Formula  Symmetry  System  experimental value  Theory  Remark  Result
chalcopyrite copper aluminum ditelluride  -  -  thermal conductivity = 5.6 W/(m K) (300 K, less the electrons' part), thermal conductivity = 0.032 W/(cm K), or 3.2 W/(m K) (chalcopyrite)  r²SCAN  -  frequency of the lowest Γ-point optical mode (negative values denote imaginary frequencies) 61.20 cm⁻¹; κ_l,avg (300 K) 10.14 W/(m·K); κ_ph(300 K) perpendicular to the c axis 10.03 W/(m·K); c-axis component of the lattice thermal conductivity tensor at 300 K 10.36 W/(m·K); average lattice thermal conductivity of the isotopically pure crystal at 300 K 10.39 W/(m·K)
Ga2BSb3  Imm2  -  -  PBEsol  -  E_form 0.12 eV per atom
TaW  Cmme  -  -  PBEsol  without LO-TO splitting  highest phonon wavenumber at q = 0 (without LO–TO splitting) 202 cm⁻¹
InB6P7  Imm2  -  -  PBEsol  -  frequency of the lowest Γ-point optical mode (negative values denote imaginary frequencies) 63.68 cm⁻¹
PdPt3Zn4  P4/mmm  -  -  HISS  -  volume 14.1 A^3/atom
CsRbHOBr  Cm  -  -  SevenNet-l3i5 (machine-learned potential)  -  frequency of the lowest Γ-point optical mode (negative values denote imaginary frequencies) 29.50 cm⁻¹
Ca3MgO  Pm-3m  -  -  r²SCAN  -  volume 24.5 A^3/atom
CsVCl6  F-43m  -  -  HSE06  doubtful: two programs disagree under PBEsol  average distance from the Cs site to its 12 nearest neighbors 3.698 Å
HfZrS2Te2  Cm  (100) in-plane biaxial strain of +2%  -  r²SCAN+D3(BJ)  -  frequency of the lowest Γ-point optical mode (negative values denote imaginary frequencies) 60.19 cm⁻¹
HgZn4Te5  I-4m2  +1.2% shear deformation between [100] and [001]  -  PET-OMat-S (machine-learned potential)  -  total energy per atom referenced to zero strain 0.364 meV per atom; shear stress 0.315 GPa
Al2Ga2N3P  Cm  -  -  HISS  -  computed bandgap 1.71 eV
Ni3In2Ge  P6/mmm  -  -  PBEsol  -  a-axis length 4.965 Å; c-axis lattice parameter 4.448 Å; crystal density 8.364 g/cm3; nearest-neighbor distance averaged over all atoms 2.537 Å; shortest In–neighbor distance in the first coordination shell 2.646 Å; distance from In to its farthest first-shell neighbor 2.867 Å
Cd2Zn4Se3Te3  P3m1  -  -  r²SCAN  -  electron effective mass 0.11 m0
Ti2GaAl  Fm-3m  -  -  WC  -  DOS near E_F (about ±0.2 eV) 1.296 states/eV per atom; average Fermi velocity 2.487 10⁵ m/s
NbAl5  P6_322  -  -  PBEsol  -  volume 16.0 A^3/atom
MgTi2Mo  P4/mmm  -  -  PBEsol  -  DOS near E_F (about ±0.2 eV) 1.061 states/eV per atom; average Fermi velocity 2.583 10⁵ m/s; Hill shear modulus 35.24 GPa; modulus of elasticity (Hill average) 94.22 GPa; C11 205.0 GPa; C12 87.20 GPa
Zn2AuCu  P4/mmm  -  -  MACE-MPA-0 (machine-learned potential)  -  E_form -0.15 eV per atom
ZrNbN2  P4/mmm  +3.38% shear deformation between [110] and [001]  -  PBEsol  -  computed bandgap 0.00 eV
PdSnS2  R-3m  in the PdSnSe2 lattice  -  r²SCAN  -  in-plane ρλ product 10.26 10⁻¹⁶ Ω m²; ρ × λ parallel to the c axis 9.763 10⁻¹⁶ Ω m²
Ba2PdCuSb2  P-6m2  -  -  PET-OMAD-S (machine-learned potential)  -  C44 23.28 GPa; Hill-averaged Poisson ratio 0.307; polycrystalline longitudinal sound velocity 3.466 km s⁻¹; transverse elastic wave velocity in the polycrystal 1.830 km s⁻¹; Debye temperature from elastic constants 198.8 K
InGa4P5  R3m  -  -  r²SCAN  -  hole effective mass (harmonic mean over directions) 0.288 m0
CsK2Ag3Sb2  R-3m  -  -  HSE06  -  computed bandgap 1.65 eV
Si5C  P3m1  +1.6% biaxial strain in the (0001) plane  -  HSE06  -  DOS near E_F (about ±0.2 eV) 0.015 states/eV per atom; total energy per atom referenced to zero strain 6.218 meV per atom; direction-averaged in-plane stress σ_ip (positive for tension) 3.639 GPa
Ta2NbGe6  C222  -  -  r²SCAN+rVV10  -  DOS near E_F (about ±0.2 eV) 0.377 states/eV per atom
ScIr2Ga  Fm-3m  (110) in-plane biaxial strain of +2%  -  r²SCAN  -  DOS near E_F (about ±0.2 eV) 0.137 states/eV per atom; total energy per atom referenced to zero strain 13.36 meV per atom; direction-averaged in-plane stress σ_ip (positive for tension) 6.794 GPa
Mo3Ni  Pm-3n  -  -  LDA  -  volume 13.8 A^3/atom
RbBaSb  F-43m  -  -  RPA@r²SCAN  -  E_form -0.87 eV per atom
WPt2Ni  I4/mmm  in the WRu2Ni lattice  -  HSE06  -  computed bandgap 0.00 eV
Mg2HfO4  Imma  -  -  HLE16  -  computed bandgap 4.38 eV
WMnRuAl  F-43m  -  -  HSE06  -  DOS near E_F (about ±0.2 eV) 0.065 states/eV per atom; Hill shear modulus 164.7 GPa; modulus of elasticity (Hill average) 412.2 GPa; C11 487.0 GPa; C12 171.4 GPa; C44 169.4 GPa
Lu2YBiO6  R3  -  -  AK13  -  hole effective mass (harmonic mean over directions) 7.668 m0
CsK2Au3  P4/mmm  -  -  PET-OMat-S (machine-learned potential)  -  B_0 13 GPa